Simulation summary

CaSr3S4 [Cmmm] was studied in PET-OMat-S+D3(BJ) (machine-learned potential), where its volume equals 25.7 Å³/atom.
NiCoY2Se6 [R-3, No. 148] was studied in HISS+SOC, where its volume equals 20.2 Å³/atom.
SrCaMgAsP [Cmc21] was studied in r2SCAN meta-GGA, where its volume equals 25.6 Å³/atom.
InBiS2 [C2/m] (at 2 GPa) was studied in SevenNet-l3i5 (machine-learned potential), where its volume equals 25.6 Å³/atom.
Within DFT (PBEsol), CdZnSrGeSi [C2, No. 5] is found to have a volume of 20.9 Å³/atom.
InCuSb [P4/nmm, No. 129] was studied in DFT (PBEsol), where its volume equals 21.7 Å³/atom.
TiS2 [P63mc] (+0.8% biaxial strain in the (0001) plane) was studied in rVV10, where its volume equals 20.1 Å³/atom. In the lab, unstrained TiS2 (C2/m) shows a volume of 39.12 Å³/atom (diffraction).
CsCl-type RuTi (-1.5% uniaxial strain along [111]) was studied in r2SCAN meta-GGA, where its volume equals 14.3 Å³/atom. When unstrained RuTi (Pm-3m) is measured, the volume is 14.42 Å³/atom (diffraction).
KPH2 [Imm2, No. 44] was studied in r2SCAN meta-GGA, where its volume equals 20.2 Å³/atom.
Within DFT (PBEsol), Ge5Si2C [Cmm2, No. 35] (at 16 GPa) is found to have a volume of 16.4 Å³/atom.
Within r2SCAN+D3(BJ)-ATM, LiAu [I41/amd, No. 141] is found to have a volume of 15.2 Å³/atom.
Within GFN1-xTB (tight binding), B1 PbSe (+0.5% biaxial strain in the (110) plane) is found to have a volume of 26.1 Å³/atom. In experiments on unstrained PbSe (Fm-3m), the volume is 28.45 Å³/atom (120 K, diffraction).
TaAs [I41md, No. 109] (+1.5% uniaxial strain along [001]) was studied in HISS, where its volume equals 17.1 Å³/atom.
Within SCAN, chalcopyrite BeSiN2 is found to have a volume of 8.3 Å³/atom. Measurements on BeSiN2 (Pna21) find a volume of 8.36 Å³/atom (diffraction).
Within DFT (PBEsol), GaInSc2N4 [Cmmm, No. 65] is found to have a volume of 11.1 Å³/atom.
AuAgY2Te [P-6m2, No. 187] was studied in r2SCAN meta-GGA, where its volume equals 26.6 Å³/atom.